With DFT-PBEsol, we obtain for a neutral vacancy on the silver sublattice in AgBiS2 (silver bismuth sulfide) in No. 166 (28-atom cell) a mean outward relaxation of the nearest neighbours around the defect of 0.158 angstrom and a maximum change in position of a host atom of 0.193 angstrom.
With hybrid DFT (HSE06), we obtain for the (11-20) surface of GaAlN2 in P3m1 (9.4 Å film) an electron affinity of 3.0 eV.
Calculations on a neutral vacancy on the antimony sublattice in NaSbO2 (sodium antimonite) in No. 15 (32-atom cell) with DFT (r2SCAN) yield a net μ_spin per cell of 1 μB and a highest spin moment of any atom of 0.082 μB.
Calculations on a (100) surface slab of Hf-Pd compound Hf2Pd (about 8 Å thick, with Hg for the outermost Pd) with DFT-PBE yield an average DOS within approximately ±0.2 eV of the Fermi level of 1.005 states/eV per atom.
With DFT (r2SCAN), we obtain for a (010)-oriented surface of PtNiGeSi in No. 11 (7.1 Å film) an E_surf of 1.6 J/m^2.
With DFT-PBEsol, we obtain for La2CuO4 (lanthanum cuprate) in No. 69 a cell volume per atom of 14 Å³ per atom. In the lab, it shows a volume of 13.65 Å³/atom (diffraction).
With DFT-PBEsol, we obtain for a neutral vacancy on the antimony sublattice (site 2 of 2) in Sb4Se3Te3 in No. 2 (30-atom cell, from the pure elements) a defect formation energy of 1.5 eV.
With DFT (r2SCAN), we obtain for a (100)-oriented surface of MgCoO2 (magnesium cobalt oxide) in No. 31 (8.2 Å film) (remark: not the ground state) a highest spin moment of any atom of 2.426 μB.
Calculations on a (110)-oriented surface of bcc lithium (4.9 Å film) with DFT-PBE yield a work function Φ of 3.4 eV. Experimentally, Li (Im-3m) has a work function of 2.9 eV.
Calculations on a (010)-oriented surface of cotunnite-type calcium hydride in No. 62 (5.4 Å film) with HSE06@PBE yield an ionization potential of 5.2 eV.
Calculations on a neutral vacancy on the arsenic sublattice (site 2 of 3) in Al6PAs3Sb2 in No. 25 (24-atom cell) with DFT (LDA) yield a mean outward relaxation of the nearest neighbours around the defect of -0.120 angstrom and a maximum change in position of a host atom of 1.048 angstrom.
Calculations on the neutral titanium self-interstitial in beta-titanium trichloride (24-atom cell, Ti-rich) with MACE-MPA-0 (machine-learned potential) (remark: doubtful: it includes the strain energy of another functional's geometry) yield a defect formation energy of 0.1 eV.
Calculations on a neutral vacancy on the oxygen sublattice in K4IrO4 (potassium iridium oxide) in No. 87 (36-atom cell) with DFT-PBEsol yield a net μ_spin per cell of 8 μB and a highest spin moment of any atom of 1.014 μB.
With revPBE, we obtain for a (100)-oriented surface of WTiO4 (tungsten titanium oxide) in No. 44 (6.0 Å film) an ionization potential of 3.7 eV.
With r2SCAN+rVV10, we obtain for a (110)-oriented surface of RuCoNiGe6 (ruthenium cobalt nickel germanide) in No. 44 (6.6 Å film) (remark: doubtful: it includes the strain energy of another functional's geometry) an E_surf of 1.1 J/m^2.
With DFT (r2SCAN), we obtain for a hafnium substitutional on tantalum in Ti-Ta-Co compound TiTaCo6 in No. 123 (1 in 4) an average DOS within approximately ±0.4 eV of the Fermi level of 0.927 states/eV per atom.
With DFT (r2SCAN), we obtain for a selenium substitutional on nitrogen in Ti2CN in No. 166 (25% Se) a unit-cell parameter a of 3.115 angstrom, a c lattice constant of 15.37 angstrom, an average distance from the impurity site to the 6 nearest atoms of 2.379 angstrom and a volume change per atom of 9.948 %.
Calculations on a (010)-oriented surface of La-Au compound LaAu in No. 63 (17.0 Å film) with DFT (r2SCAN) yield an E_surf of 0.8 J/m^2.
Calculations on a (010)-oriented surface of HfZrO4 (HZO) in No. 59 (3.6 Å film) with HSE06@PBE yield a calculated energy gap of 5.5 eV.
Calculations on a neutral vacancy on the cobalt sublattice in epsilon-cobalt monosilicide (32-atom cell, Si-rich) with DFT-PBE (remark: doubtful: it includes the strain energy of another functional's geometry) yield a defect formation energy of 0.1 eV.
With PBE+D3, we obtain for β-germanium nitride (remark: doubtful: it includes the strain energy of another functional's geometry) a ΔHf of 0.0 eV per atom. As measured, Ge3N4 (phase not stated) has a formation enthalpy of -68.2 kJ/mol, or -0.101 eV/atom (298 K).
With HSE06@PBE, we obtain for a (001)-oriented surface of SnGe2O6 in No. 15 (10.6 Å film) a calculated energy gap of 2.9 eV.
With DFT (r2SCAN), we obtain for an ultrathin sheet of β-lead(II) oxide in No. 57 (2 layers) an ionization potential of 4.9 eV.
With DFT-PBE, we obtain for a (110)-oriented surface of Na4H3F in No. 123 (12.0 Å film) an electron affinity of 0.9 eV.
Calculations on LiAgNb2N3F3 in No. 5 with DFT (r2SCAN) yield a cell volume per atom of 13 Å³ per atom.
Calculations on the (010) surface of TiPtSi2 in Pmc21 (13.3 Å film) with DFT-PBE yield a work function Φ of 4.7 eV.
With DFT (LDA), we obtain for a (010)-oriented surface of CoCuGeSi in No. 31 (11.3 Å film) an average DOS within approximately ±0.2 eV of the Fermi level of 0.607 states/eV per atom.
Calculations on a (001)-oriented surface of Ta2NbGe6 (tantalum niobium germanide) in No. 21 (20.4 Å film) with DFT-PBEsol (remark: doubtful: it includes the strain energy of another functional's geometry) yield an E_surf of 2.1 J/m^2.
With DFT-PBEsol, we obtain for a (110)-oriented surface of L10 NiPt in No. 123 (7.6 Å film) a calculated energy gap of 0.0 eV. As measured, bulk Pt0.5Ni0.5 (alloy, disordered fcc, Fm-3m) has a band gap of 0 eV (a metal, no gap).
Calculations on Cd4S3Se in R-3m with DFT (r2SCAN) yield an average DOS within approximately ±0.4 eV of the Fermi level of 0.041 states/eV per atom.
Calculations on a sheet of Sn3S2Se4 in Cm (1 layer) with HSE06@PBE (remark: doubtful) yield an ionization potential of 6.4 eV.
Calculations on α-quartz SiO2 in P3221 with DFT-PBEsol yield a cell volume per atom of 13 Å³ per atom. In experiments on SiO2 (P3221), the volume is 12.55 Å³/atom (diffraction).